{"formula": "Ti2HfCN2", "sg": "P3m1", "case": "neutral nitrogen monovacancy (VN) (next to 3 Hf and 3 Ti), 24-site supercell", "xc": "DFT (PBEsol)", "density of states within about 0.4 eV of the Fermi level [states/eV per atom]": 0.351}
{"formula": "GeSi2C2Sn", "sg": "P3m1", "xc": "r2SCAN meta-GGA", "density of states within about 0.4 eV of the Fermi level [states/eV per atom]": 0.091}
{"formula": "FeB (iron monoboride)", "sg": "Cmcm", "case": "chromium replacing iron (CrFe), x_Cr = 25%", "xc": "DFT (PBEsol)", "density of states within about 0.4 eV of the Fermi level [states/eV per atom]": 0.734, "spin polarisation near the Fermi level [%]": -13.84, "net spin moment of the cell [μB]": 4.579, "largest spin moment on one atom [μB]": 1.458}
{"formula": "Ta2Nb2AsP3", "sg": "Pmm2", "case": "silicon replacing phosphorus (SiP) (next to 6 Nb), x_Si = 16.7%", "xc": "AM05", "remark": "doubtful", "density of states within about 0.4 eV of the Fermi level [states/eV per atom]": 0.329}
{"formula": "L10 AgAu", "sg": "P4/mmm", "observed": "Au0.5Ag0.5 (alloy, Fm-3m): plasma energy 9.02 eV (film, Drude term of a Drude plus two-critical-point model)", "xc": "DFT (PBE)", "density of states within about 0.4 eV of the Fermi level [states/eV per atom]": 0.279, "Drude plasma energy (mean over directions) [eV]": 8.408, "Drude plasma energy (in the basal plane) [eV]": 8.555, "Drude plasma energy (along c) [eV]": 8.107, "resistivity times mean free path, ρλ (mean over directions) [10⁻¹⁶ Ω m²]": 9.273, "resistivity times mean free path, ρλ (in the basal plane) [10⁻¹⁶ Ω m²]": 8.819}
{"formula": "SnSi5C4Ge2", "sg": "P3m1", "case": "nitrogen replacing carbon (NC) (site 4 of 4), substituted fraction x = 1/12", "xc": "DFT (PBE)", "density of states within about 0.4 eV of the Fermi level [states/eV per atom]": 0.194}
{"formula": "Ti4GeSi7", "sg": "C2", "case": "hafnium replacing titanium (HfTi) (next to 10 Si), x_Hf = 8.33%", "xc": "DFT (PBE)", "density of states within about 0.4 eV of the Fermi level [states/eV per atom]": 0.362}
{"formula": "Co2PtPdSi2", "sg": "P-4m2", "case": "copper replacing cobalt (CuCo) (site 2 of 2), x_Cu = 25%", "xc": "DFT (PBE)", "density of states within about 0.4 eV of the Fermi level [states/eV per atom]": 0.359}
{"formula": "SrPbNb2O6", "sg": "Fm-3m", "case": "antimony replacing lead (SbPb), substituted fraction x = 1/4", "xc": "rSCAN", "remark": "doubtful: the cell's symmetry or starting geometry may have kept it from a lower structure", "density of states within about 0.4 eV of the Fermi level [states/eV per atom]": 0.360}
{"formula": "CuGaS2 (copper gallium sulfide)", "sg": "P4/mmm", "xc": "DFT (PBEsol)", "density of states within about 0.4 eV of the Fermi level [states/eV per atom]": 0.359}
{"formula": "CoAl3", "sg": "Pm-3m", "xc": "r2SCAN meta-GGA", "density of states within about 0.4 eV of the Fermi level [states/eV per atom]": 0.345}
{"formula": "C15 MgZn2", "case": "titanium replacing magnesium (TiMg), substituted fraction x = 1/8", "xc": "revPBE", "density of states within about 0.4 eV of the Fermi level [states/eV per atom]": 0.368}
{"formula": "Hf2ZrTi2N5", "sg": "R-3m", "xc": "DFT (PBE)", "density of states within about 0.4 eV of the Fermi level [states/eV per atom]": 0.359}
{"formula": "TaW7N8", "sg": "Pm", "case": "neutral tungsten monovacancy (VW) (site 1 of 7), 32-site supercell", "xc": "r2SCAN meta-GGA", "density of states within about 0.4 eV of the Fermi level [states/eV per atom]": 0.361}
{"formula": "GaAl2", "sg": "P-3m1", "xc": "PBE+D3(BJ)", "remark": "doubtful", "density of states within about 0.4 eV of the Fermi level [states/eV per atom]": 0.318}
{"formula": "zinc-blende gallium bismuthide", "case": "neutral bismuth self-interstitial (Bi_i), 32-site supercell", "xc": "DFT (PBEsol)", "density of states within about 0.4 eV of the Fermi level [states/eV per atom]": 0.168}